Simulation summary

At the r²SCAN level, Ba2CdTl2Pb (space group P3m1) shows a volume of 34.3 Å³ per atom.

At the r²SCAN level, MgMnPF (space group No. 129) shows a volume of 18.0 Å³ per atom.

According to r²SCAN, CrB-type ZrAl (space group Cmcm) has a volume of 19.6 Å³ per atom.

At the r2SCAN+rVV10 level, ordered CoTe0.5Se0.5 (space group No. 187) shows a volume of 17.1 Å³ per atom.

According to r²SCAN, Nb3Mo3Os2 (space group No. 155) has a volume of 16.2 Å³ per atom.

At the r2SCAN+U level, MnICl (space group No. 25) shows a volume of 34.4 Å³ per atom.

According to r2SCAN+rVV10, Ba3P2Se8 (space group No. 164) has a volume of 29.0 Å³ per atom.

According to HSEsol, B1 CdS has a volume of 19.6 Å³ per atom. Measurements on CdS (F-43m) find a volume of 24.81 Å³/atom (diffraction).

At the GGA-PBE level, ordered Rb0.5Na0.5FeO2 (space group No. 4) shows a volume of 16.1 Å³ per atom.

According to r²SCAN, Os6GaB3 (space group No. 187) (non-spin-polarized) has a volume of 11.8 Å³ per atom.

According to r²SCAN, NaLuMo2O8 (space group I-4) has a volume of 12.2 Å³ per atom.

According to r²SCAN, NbNiB2 (space group Pnma) has a volume of 9.6 Å³ per atom.

At the r2SCAN+U level, Na2CuNiO4 (space group No. 10) shows a volume of 10.4 Å³ per atom.

According to r²SCAN, Tl2Mn3Se4 (space group No. 72) has a volume of 26.4 Å³ per atom.

According to r2SCAN+rVV10, TlBC4N4 (space group No. 88) has a volume of 16.9 Å³ per atom.

According to r²SCAN, SrCo5Ga6 (space group No. 191) has a volume of 15.5 Å³ per atom.